First-principles data

Ga7AlAs8 in P3m1, Se substituting for As (site 7 of 8), 12.5% Se by r2SCAN -> a-axis lattice constant 4.044 Å, unit cell dimension c 26.22 Å, mean dopant-site bond length (CN = 4) 2.505 Å, relative variation of the volume per atom 1.960 %
HgZn2Se3 in Cc, (010) surface, 18.5 Å film by r2SCAN+rVV10 -> calculated minimum direct band gap 1.205 eV
CdHgSSe in Cm, Bi_S center (site 1 of 4), 1 in every 8 substituted by PBEsol -> substitution energy E_sub 1.99 eV
NaAlPH in P63mc, neutral Cu_i center, supercell size: 72 atoms by LDA (remark: doubtful) -> M_tot per cell 0.000 μ_B, maximum local spin moment 0.000 μ_B
SrCa2YSe4 in P2/m, neutral Sr vacancy, 32-atom cell by PBEsol -> density of states within about 0.4 eV of the Fermi energy 0.197 states/eV per atom
ordered Cd0.25Zn0.75Te in R3m, (11-20) slab, 10.9 Å thin film by PBEsol+D3 (remark: doubtful: it includes the strain energy of another functional's geometry) -> surface energy σ 0.46 J/m²
wolframite-type GaTaO4 in P2/c, Zr substituting for Ga, 12.5% Zr by HSE06 -> calculated maximum bandgap in the neighbourhood of the Fermi energy 4.945 eV, calculated HOMO-LUMO energy gap ΔE_HL 0.000 eV [observed: undoped GaTaO4 (P2/c): band gap = 4.61 eV (powder, diffuse reflectance)]
Cd5HgSe6 in R3, P substituting for Se (site 3 of 4), 1 in 12 by MACE-MPA-0+D3(BJ) (machine-learned potential) -> substitution energy E_sub 1.36 eV
Zn4S2SeTe in P3m1, I_Te center (site 1 of 2), 1 in every 8 substituted by LDA (remark: doubtful: it includes the strain energy of another functional's geometry) -> substitution energy E_sub 0.62 eV
CaCo4As2 in P42/mnm, (001) slab, 9.0 Å thin film by HSE06 (remark: doubtful: the cells may be in different spin or electronic states, so their differences needn't come from the stated change) -> net magnetic moment μ 1.14 μ_B/atom
KAuCdSe2 in P-1 by HSE06 -> calculated maximum bandgap in the neighbourhood of the Fermi energy 2.571 eV, calculated HOMO-LUMO energy gap ΔE_HL 2.571 eV
ScIrGa2 in Cmcm, (110) slab, 3.8 Å thin film by rev-vdW-DF2 (remark: doubtful: it includes the strain energy of another functional's geometry) -> surface energy σ 1.68 J/m²
YNi5B2 in Immm by r2SCAN+SOC -> density of states within about 0.4 eV of the Fermi energy 0.507 states/eV per atom
Pd6Au5Al in Immm, neutral Va_Pd center (next to 1 Al, 7 Au and 5 Pd), 24-atom cell, chemical potentials of the pure elements by optPBE-vdW (remark: doubtful: it includes the strain energy of another functional's geometry) -> energy of formation 0.62 eV
HfTi2SiO8 in Imm2 by N12-SX -> calculated band gap 3.53 eV
Y3Au2Zn, (110) film, ca. 13 Å thick by r2SCAN -> density of states within about 0.2 eV of the Fermi energy 0.666 states/eV per atom
Hf2ZrTiTe8 in C2/m, sheet, 1L by r2SCAN+rVV10 (remark: doubtful) -> workfunction 4.91 eV
V2MoSe6 in P-1, W_Mo center, 1 in every 4 substituted by r2SCAN+SOC (remark: doubtful: it includes the strain energy of another functional's geometry) -> substitution energy E_sub 0.48 eV
Ag2TcI6 in R-3, Sb_Tc center, 1 in every 4 substituted by rVV10 -> density of states within about 0.4 eV of the Fermi energy 0.839 states/eV per atom
KAg2 in P63/mmc, Hf substituting for K, 1 in 12 by SCAN+rVV10 -> density of states within about 0.4 eV of the Fermi energy 0.366 states/eV per atom
AgBr3 in R-3m, (11-20) surface, 8.4 Å film by SCAN -> conduction band minimum below the vacuum level 5.44 eV
Zr5Pb3As in P63/mcm, Sn_As center, 1 in every 4 substituted by r2SCAN -> density of states within about 0.4 eV of the Fermi energy 0.501 states/eV per atom
In2Ga2AlAs5 in I-4m2, (100) slab, 4.1 Å thin film by HSE12s+SOC -> ionization potential 5.61 eV
Hf3ZrBi2P2 in P3m1, (11-20) slab, 5.7 Å thin film by HSE06 (remark: doubtful: it includes the strain energy of another functional's geometry) -> surface energy σ 1.46 J/m²